Calculated properties

With PET-MAD-S 1.6 (machine-learned potential), we obtain for HfTiNb8 in Cmmm (+1.5% biaxial strain in the (010) plane) (remark: without LO-TO splitting) an ω$_{max}$(Γ) of 210 cm⁻¹.

With PET-OMat-S (machine-learned potential), we obtain for W5MoN6 in P3m1 (remark: without LO-TO splitting) an ω$_{max}$(Γ) of 721 cm⁻¹.

Calculations on ScNi2Si2 in I4/mmm with r2SCAN (remark: without LO-TO splitting) yield an ω$_{max}$(Γ) of 464 cm⁻¹.

With r2SCAN, we obtain for AlGa$_3$N$_3$P in Pm, No. 6 (remark: without LO-TO splitting) an ω$_{max}$(Γ) of 641 cm⁻¹.

With PBEsol, we obtain for AgCu2SbTe4 in I-42m (remark: without LO-TO splitting) an ω$_{max}$(Γ) of 185 cm⁻¹.

Calculations on TaBiV2O10 in Amm2 (on the lattice of TaNbV2O10) with PBEsol+U (remark: without LO-TO splitting) yield an ω$_{max}$(Γ) of 974 cm⁻¹.

With r2SCAN, we obtain for LuSn$_2$Zn in P4/nmm, No. 129 (remark: without LO-TO splitting) an ω$_{max}$(Γ) of 166 cm⁻¹.

Calculations on BeSeTeZn in R3m, No. 160 with PBEsol (remark: without LO-TO splitting) yield an ω$_{max}$(Γ) of 521 cm⁻¹.

Calculations on Sr2AlVO6 in Fm-3m with r2SCAN (remark: without LO-TO splitting) yield an ω$_{max}$(Γ) of 813 cm⁻¹.

Calculations on Bi$_2$HfMgO$_6$ in R3, No. 146 (under +4.5% shear between [11$\bar{2}$0] and [0001]) with r2SCAN (remark: without LO-TO splitting) yield an ω$_{max}$(Γ) of 699 cm⁻¹.

Calculations on BrI$_5$KNa$_2$Y in P1, No. 1 with r2SCAN (remark: without LO-TO splitting) yield an ω$_{max}$(Γ) of 179 cm⁻¹.

With PBEsol, we obtain for CdIn$_5$ in P4/mmm, No. 123 (remark: without LO-TO splitting) an ω$_{max}$(Γ) of 116 cm⁻¹.

Calculations on MgSi$_2$SrZn$_2$ in P$\bar{3}$m1, No. 164 with HSE06 (remark: without LO-TO splitting) yield an ω$_{max}$(Γ) of 308 cm⁻¹.

Calculations on HgPbS$_2$ in P$\bar{4}$m2, No. 115 (at p = 1 GPa) with LDA (remark: without LO-TO splitting) yield an ω$_{max}$(Γ) of 265 cm⁻¹.

With r2SCAN, we obtain for HfO$_8$SrV$_2$ in C2/m, No. 12 (under uniaxial strain of -1.5% in the [001] direction) (remark: without LO-TO splitting) an ω$_{max}$(Γ) of 975 cm⁻¹.

With PET-OMat-S (machine-learned potential), we obtain for C$_4$Cs$_2$KPt$_2$Rb in Cm, No. 8 (biaxial ε$_∥$ = -3%, (010) plane) (remark: without LO-TO splitting) an ω$_{max}$(Γ) of 1905 cm⁻¹.

Calculations on Ge$_3$Si$_7$ in I$\bar{4}$m2, No. 119 with PBEsol (remark: without LO-TO splitting) yield an ω$_{max}$(Γ) of 493 cm⁻¹. Measurements on Ge3Si7 (alloy, Fd-3m) find a highest zone-centre phonon of 499 cm⁻¹ (film, Raman).

Calculations on B2NP in P3m1 with PBEsol (remark: without LO-TO splitting) yield an ω$_{max}$(Γ) of 976 cm⁻¹.

Calculations on TiHfGaAl in Pmmm with r2SCAN (remark: without LO-TO splitting) yield an ω$_{max}$(Γ) of 314 cm⁻¹.

With PBEsol, we obtain for B$_2$GeSe$_4$ in I422, No. 97 (remark: without LO-TO splitting) an ω$_{max}$(Γ) of 695 cm⁻¹.

Calculations on Cl$_6$CsInK$_2$ in R3, No. 146 with PET-MAD-S 1.6+D3(BJ) (machine-learned potential) (remark: without LO-TO splitting) yield an ω$_{max}$(Γ) of 271 cm⁻¹.

With r2SCAN, we obtain for GeZr2O6 in Cm (on the lattice of HfZr2O6) (remark: without LO-TO splitting) an ω$_{max}$(Γ) of 706 cm⁻¹.

Calculations on D019 Fe$_3$Sn in P6$_3$/mmc, No. 194 (under uniaxial strain of +0.5% in the [1$\bar{1}$00] direction) with PBEsol (remark: without LO-TO splitting) yield an ω$_{max}$(Γ) of 271 cm⁻¹.

Calculations on AgAl$_2$AsSe$_2$ in I$\bar{4}$m2, No. 119 with vdW-DF-C09 (remark: without LO-TO splitting) yield an ω$_{max}$(Γ) of 399 cm⁻¹.